Simulation summary

compound  space group  case  experimental value  method  remark  result
Ag<sub>2</sub>CrSe<sub>2</sub>F  Pmmn  ferromagnetic order  -  WC  doubtful: it includes the strain energy of another functional's geometry  formation energy from the elements -0.5 eV/atom
TaPt<sub>2</sub>Pd  Pmmn  -  -  vdW-DF-C09  -  near-Fermi-level density of states (DOS, window half-width ≈ 0.2 eV) 0.431 states/eV per atom
SnBiSe<sub>3</sub>  R-3  -  -  optPBE-vdW  -  formation energy from the elements -0.3 eV/atom
HfTa<sub>5</sub>C<sub>3</sub>Ge<sub>3</sub>  P3m1  -  -  r2SCAN  -  near-Fermi-level density of states (DOS, window half-width ≈ 0.4 eV) 0.520 states/eV per atom
Ti<sub>6</sub>CuRhPt<sub>4</sub>  Cmmm  -  -  HISS  doubtful: it includes the strain energy of another functional's geometry  E − E(I4/mmm ordering) -13.65 meV per atom
Sr<sub>2</sub>CaTl<sub>2</sub>As<sub>4</sub>  C2/m  -  -  PET-MAD-S 1.6 (machine-learned potential)  -  lowest Γ-point phonon frequency excluding acoustic modes (imaginary reported as negative) -27.25 cm-1
Pb<sub>2</sub>NbO<sub>4</sub>  I4/mmm  -  -  r2SCAN  -  formation energy from the elements -1.9 eV/atom
Hg<sub>3</sub>ZnTe<sub>4</sub>  Amm2  -  -  PBEsol  -  V/N 33 Å³/atom
In2S2Te  R3m  -  -  optB88-vdW  -  theoretical VBM–CBM gap 0.0 eV
MgLa<sub>2</sub>MoO<sub>6</sub>  R-3  -  -  r2SCAN  -  near-Fermi-level density of states (DOS, window half-width ≈ 0.2 eV) 0.449 states/eV per atom; spin polarisation in the vicinity of the Fermi level 100 %; maximum atom-resolved spin moment 1.596 μ_B
MgZnS<sub>2</sub>  P-4m2  -  -  PBEsol  -  theoretical VBM–CBM gap 2.6 eV
Fe3Co3Pt4  P3m1  -  -  r2SCAN  -  V/N 13 Å³/atom
Sr3Mg2Ag2Bi4  P-3m1  -2.4% biaxial strain in the (0001) plane  -  PET-OMat-S (machine-learned potential)  -  V/N 31 Å³/atom
Hf<sub>4</sub>CoNi<sub>3</sub>Si<sub>4</sub>  Pmm2  -  -  r²SCAN+rVV10  -  theoretical VBM–CBM gap 0.0 eV
TiAlV<sub>2</sub>Pd<sub>12</sub>  I4/mmm  -  -  MACE-MPA-0 (machine-learned potential)  -  polycrystalline shear modulus in the Voigt-Reuss-Hill approximation 82.42 GPa; E<sub>VRH</sub> 213.8 GPa; stiffness matrix element C11 305.2 GPa; stiffness matrix element C12 85.48 GPa; stiffness matrix element C13 136.2 GPa; stiffness matrix element C33 253.1 GPa
C4H6Cl10Si4  P-1  -  volume = 18.94 Å³/atom (293 K, diffraction)  PET-MAD-S 1.6+D3(BJ) (machine-learned potential)  -  V/N 18 Å³/atom